WC run on Ti2Ta, thin (10-11)-oriented layer, approximately 9 Å thick, with Hf on the outermost Ti sites finished: WF = 4.5 eV
rVV10 run on VPt4SSe9 (P3m1), As_Se (site 8 of 9), site fraction 1/27 (remark: doubtful: the cells may differ in a second way, such as a distortion that only some of them made, so their differences needn't come from the stated change) finished: substitution energy = 0.4 eV
GGA-PBEsol run on WMo2Al (P42/mmc) finished: volume = 15 Å3/atom
r2SCAN meta-GGA run on ZrCo3B2 (P6/mmm), C substituting for B, 1 in 12 finished: substitution energy = 1.1 eV
HSE06 hybrid DFT run on Bi4V2O11 (P-1), Ge_Bi (site 1 of 2), site fraction 1/8 finished: calculated largest gap near E_F = 2.406 eV, calculated HOMO-LUMO energy gap ΔE_HL = 2.406 eV, total spin moment m_s of the cell = 1 μB, largest local spin magnetic moment μ_spin = 0.757 μB
GGA-PBEsol run on Ba6Au2Al (Fmmm), neutral Ba vacancy (9-fold site), 27-atom cell finished: mean density of states in a window of roughly ±0.4 eV centred on E_F = 0.899 states/eV per atom
r2SCAN meta-GGA run on YAlSi (I41md) finished: volume = 20 Å3/atom; vs measured: YAlSi (Cmcm): volume 19.57 Å³/atom (diffraction)
vdW-DF2 run on Ti4Ga3 (Cmmm) finished: mean density of states in a window of roughly ±0.4 eV centred on E_F = 0.572 states/eV per atom